First-principles data

- Bi<sub>2</sub>Sc<sub>4</sub>SeTe<sub>8</sub> (Cm): r2SCAN+D3(BJ) (remark: doubtful) m<sub>e</sub>* 0.60 m_e
- TiBiFe₂O₆ (R3, No. 146), (0001)-plane biaxial strain: +2%: CHGNet 0.3.0 (machine-learned potential) volume 12.3 Å^3/atom
- zinc-blende SiGe (F-43m), +0.8% biaxial strain in the (110) plane: Tersoff (force field) (remark: without LO-TO splitting) highest optical phonon frequency at Γ 444 1/cm; vs experiment: Si0.5Ge0.5 (diamond-type random alloy, Fd-3m): highest zone-centre phonon = 490 cm⁻¹ (film, 300 K, Raman scattering)
- CdZn3O4 (Cm), +3.6% biaxial strain in the (001) plane: PBE0@PBE calculated electronic band gap 2.53 eV; vs experiment: CdZn3O4 (alloy, P63mc): band gap = 2.46 eV (film, near-band-edge luminescence)
- rock-salt NdS, +2.4% [001] uniaxial strain: PBE (remark: without LO-TO splitting) highest optical phonon frequency at Γ 242 1/cm
- Hf<sub>2</sub>ZrCN<sub>2</sub> (Imm2): PET-OMAD-S (machine-learned potential) shear modulus (VRH average) 157.6 GPa, modulus of elasticity (Hill average) 388.5 GPa
- moissanite-6H (SiC), +1% isotropic strain within the (10-10) plane: GFN1-xTB (tight binding) calculated minimum vertical band gap 2.974 eV; vs experiment: unstrained SiC (3C, F-43m): smallest direct gap = 5.8 eV (X5v-X1c critical point transition, assigned with band calculation, reflectivity)
- Si<sub>4</sub>C<sub>3</sub>Ge (Amm2): PBE+D3(BJ) formation energy from the elements 0.17 eV atom⁻¹
- CdSn4S2Te3 (I4mm): r²SCAN density ρ 5.913 g/cc, ⟨d<sub>NN</sub>⟩ 2.857 Å, lattice constant a 4.305 Å, cell length c 31.34 Å, avg. NN distance at the Cd site (5 neighbors) 3.013 Å
- BaCo<sub>2</sub>PAs (I4mm): LDA volume 17.4 Å^3/atom
- ZnSn<sub>2</sub>CdO<sub>4</sub> (P4mm): PBEsol (remark: doubtful: it includes the strain energy of another functional's geometry) formation energy from the elements -1.20 eV atom⁻¹
- LaTiNS2 (I212121): MACE-MPA-0 (machine-learned potential) (remark: without LO-TO splitting) highest optical phonon frequency at Γ 597 1/cm
- GeSi<sub>3</sub>O<sub>8</sub> (P312): PBEsol density ρ 2.414 g/cc, ⟨d<sub>NN</sub>⟩ 1.631 Å, lattice constant a 5.084 Å, cell length c 17.51 Å
- Mo2Se3Te (Imm2), +3% biaxial strain in the (010) plane: r2SCAN+D3(BJ) lattice constant a 3.460 Å, b 26.35 Å, cell length c 5.985 Å, density ρ 6.774 g/cc, ⟨d<sub>NN</sub>⟩ 2.580 Å, minimum distance from Se to its nearest neighbors 2.534 Å
- ScPb<sub>2</sub>TaO<sub>6</sub> (Amm2): r²SCAN formation energy from the elements -2.58 eV atom⁻¹
- fluorite-type SiO<sub>2</sub> (Fm-3m): non-SCC DFTB (tight binding) total-energy difference E − E_C2/c 1592 meV per atom
- Zr<sub>2</sub>PtAg (P4/mmm), at the lattice parameters of Zr<sub>2</sub>PtCu: EAM (force field) lowest zone-center optical phonon frequency (negative if imaginary) 118.8 1/cm
- hcp La (P63/mmc), +1.6% biaxial strain in the (0001) plane, other dimensions held: LDA electronic density of states near the Fermi level (within about 0.2 eV) 1.825 states/eV per atom, mean Fermi velocity ⟨v<sub>F</sub>⟩ 3.761 10⁵ m/s, elastic strain energy 3.151 meV per atom, mean in-plane stress (negative in compression) 0.888 GPa
- LaYAl<sub>2</sub>O<sub>6</sub> (R32), -1.6% [0001] uniaxial strain: MACE-MPA-0+D3(BJ) (machine-learned potential) volume 10.5 Å^3/atom
- HfTi<sub>2</sub>Si<sub>2</sub> (I4/mmm), at the lattice parameters of HfNi<sub>2</sub>Si<sub>2</sub>: PBE electronic density of states near the Fermi level (within about 0.2 eV) 0.629 states/eV per atom
- Al5P3As2 (Cm): PET-OMat-S (machine-learned potential) elastic-constant Debye temperature T<sub>D</sub> 460.0 K
- zircon-type BNbO<sub>4</sub>: SevenNet-l3i5 (machine-learned potential) formation energy from the elements -2.49 eV atom⁻¹
- YInAlN<sub>3</sub> (P3m1), -3% isotropic strain within the (0001) plane: MACE-MPA-0 (machine-learned potential) elastic strain energy 25.83 meV per atom, mean in-plane stress (negative in compression) -12.01 GPa
- BaSb<sub>2</sub> (P2<sub>1</sub>/m), -1.5% isotropic strain within the (001) plane: PBEsol electronic density of states near the Fermi level (within about 0.2 eV) 0.200 states/eV per atom, elastic strain energy 2.922 meV per atom, mean in-plane stress (negative in compression) -0.850 GPa
- NbPF (Cmmm): LDA electronic density of states near the Fermi level (within about 0.2 eV) 0.545 states/eV per atom
- CdMgBr<sub>2</sub>I<sub>2</sub> (Pmm2): HSE06@PBE calculated electronic band gap 3.18 eV
- Cu2InGaSe4 (I-4), +1.5% shear strain between [001] and [100]: PBEsol ⟨d<sub>NN</sub>⟩ 2.424 Å, minimum distance from Ga to its nearest neighbors 2.450 Å, longest Ga–neighbour distance in the first coordination sphere 2.458 Å
- YScAlN3 (P3m1): PBEsol formation energy from the elements -1.60 eV atom⁻¹
- ω-Ti: rev-vdW-DF2 calculated electronic band gap 0.00 eV; vs experiment: Ti (hexagonal): band gap = 0 eV (a metal, no gap)
- ZrCo4Al8 (I4/mmm): MS2 (remark: doubtful: it includes the strain energy of another functional's geometry) formation energy from the elements -0.51 eV atom⁻¹
- V2SiGe (Pmmm): PBEsol lattice constant a 3.261 Å, b 3.753 Å, cell length c 4.347 Å, density ρ 6.324 g/cc, ⟨d<sub>NN</sub>⟩ 2.486 Å
- WMoSe4, sheet: GFN1-xTB (tight binding) m<sub>e</sub>* 0.58 m_e